First-principles data

formula  space group  functional  result  expt.
V$_{2}$O$_{5}$  Fdd2  r²SCAN  volume 18.2 Å³/atom  V2O5 (Pmmn): volume 12.80 Å³/atom (292 K, diffraction)
Na$_{5}$Co$_{3}$O$_{8}$  C2/m  r²SCAN  density 4.50 g/cm³; energy above competing phases 24 meV/atom; cohesive energy 4.12 eV/atom; states at Fermi level 0.20 per eV per atom  -
Li$_{3}$AlP$_{2}$  I$\bar{4}$2d  r²SCAN  calculated least direct gap 1.84 eV  Li3AlP2 (orthorhombic, Cmce): band gap 2.75 eV (approximate value)
CePtBi  P6$_{3}$mc  r²SCAN  shear modulus 36 GPa; Young's modulus 93 GPa  -
MnV$_{4}$O$_{5}$  Cm  r²SCAN+U  net moment 0.00 μB/atom  -
KBaAsO$_{4}$  Pnma  r²SCAN  volume 16.9 Å³/atom  -
Tb$_{2}$TmNbO$_{7}$  Cm  GGA-PBE  volume 13.5 Å³/atom  -
monoclinic NiP$_{2}$  -  GGA-PBE  net moment 0.00 μB/atom  -
BaPbI$_{2}$F$_{2}$  P4/nmm  HSE06+D3  calculated band gap 2.90 eV  -
Sb2SeS2  Cm  r²SCAN+rVV10  calculated band gap 1.17 eV  Sb2SeS2 (alloy, Pnma): band gap 1.42 eV (film, optical transmission)
Ra$_{2}$AuBi  Fm$\bar{3}$m  r²SCAN+rVV10  shear modulus 16 GPa; Young's modulus 42 GPa  -
As$_{2}$O$_{3}$  P321  r²SCAN+D4  net moment 0.00 μB/atom  -
Mg(IO$_{3}$)$_{2}$  P2$_{1}$  GGA-PBE  energy of formation -0.90 eV/atom  -
Ba$_{2}$CoSbO$_{6}$  P4mm  r²SCAN  energy of formation -2.19 eV/atom  -
Y$_{6}$Fe$_{13}$Sb  I4/mcm  r²SCAN  energy of formation -0.19 eV/atom  -
Mg2(SeO3)(TeO3)  Pmn21  r²SCAN  net moment 0.00 μB/atom  -